SevenNet-l3i5 (machine-learned potential) run on W4CuAl3 (P3m1) finished: volume = 15.7 Å³ per atom
DFT-r2SCAN run on silver thioarsenate (Ag₃AsS₄) (#31) finished: volume = 22.6 Å³ per atom; vs experimental value: volume = 22.33 Å³/atom (diffraction)
DFT-PBEsol run on MgZn₃Se₂Te₂ (#156), -3.6% biaxial strain in the (0001) plane finished: volume = 24.9 Å³ per atom
DFT-PBEsol run on Cd3Zn2Se4Te (Imm2) finished: volume = 26.6 Å³ per atom
MACE-MPA-0 (machine-learned potential) run on Cd2Zn3S2Se3 (Imm2) finished: volume = 24.6 Å³ per atom
DFT-HSE06 run on Be₂SrAs₂ (#164) finished: volume = 19.0 Å³ per atom
DFT-r2SCAN run on trinickel aluminide (Ni₃Al) (#225) finished: volume = 11.0 Å³ per atom
DFT-HSE06 run on TiAlSe (#129) finished: volume = 17.2 Å³ per atom
MS2 run on TiMoAlN (#187) finished: volume = 13.0 Å³ per atom
DFT-PBEsol run on GaAl3P2Bi2 (R3m), +0.75% biaxial strain in the (0001) plane finished: volume = 26.0 Å³ per atom
DFT-r2SCAN run on Tl₂HfCl₂Br₄ (#12) finished: volume = 31.4 Å³ per atom
DFT-r2SCAN run on Mg₃HgSe₂Te₂ (#160) finished: volume = 30.4 Å³ per atom
PET-OMat-S+D3(BJ) (machine-learned potential) run on AuCoS2 (R-3m) finished: volume = 16.4 Å³ per atom
PBEsol+D3 run on Ba₃Se₂Te (#164) finished: volume = 36.7 Å³ per atom
DFT-PBEsol run on Al₃B₂As₅ (#160) finished: volume = 19.0 Å³ per atom
HSEsol run on La₂PdSi₃ (#5) finished: volume = 21.2 Å³ per atom
PET-OMat-S (machine-learned potential) run on Mg₃ZnS₂Te₂ (#160) finished: volume = 27.4 Å³ per atom
rVV10 run on W₂Mo₂S₇Se (#156), -0.75% biaxial strain in the (0001) plane finished: volume = 18.7 Å³ per atom
HISS run on B₅N₂P₂As (#8) finished: volume = 9.3 Å³ per atom
DFT-PBEsol run on MgTl₂SiTe₄ (#121), +3% uniaxial strain along [100] finished: volume = 30.5 Å³ per atom
mBEEF run on BaSrCaFeS₆ (#216) finished: volume = 24.1 Å³ per atom
r2SCAN+rVV10 run on MnNi₃Ga₂ (#164) finished: volume = 11.9 Å³ per atom
optB88-vdW run on ZrTaRu₂ (#225) finished: volume = 16.7 Å³ per atom
BEEF-vdW run on rocksalt tin(II) telluride (#225), +2% uniaxial strain along [110] finished: volume = 34.4 Å³ per atom; vs experimental value: unstrained SnTe (Fm-3m): volume = 31.45 Å³/atom (diffraction)
DFT-PBEsol run on NiSn (#59) finished: volume = 16.3 Å³ per atom; vs experimental value: NiSn (P63/mmc): volume = 18.18 Å³/atom (diffraction)
vdW-DF3-opt1 run on aluminum niobate (AlNbO₄) (#216) finished: volume = 23.8 Å³ per atom
DFT-r2SCAN run on Fe₂TaGe (#225) finished: volume = 12.8 Å³ per atom
HSE03 run on ZrNi₂Cu₃ (#191) finished: volume = 13.3 Å³ per atom
DFT-PBEsol run on iron palladium (FePd) (#141), -0.5% biaxial strain in the (001) plane finished: volume = 13.2 Å³ per atom
SevenNet-l3i5 (machine-learned potential) run on Mo₃Au₂ (#139) finished: volume = 17.0 Å³ per atom
DFT-HSE06 run on CaMg₂Ag₂ (#139), +2% biaxial strain in the (100) plane finished: volume = 23.9 Å³ per atom
HSEsol run on Pt₃Au₆ZnHg₂ (#35), +2% biaxial strain in the (100) plane finished: volume = 16.8 Å³ per atom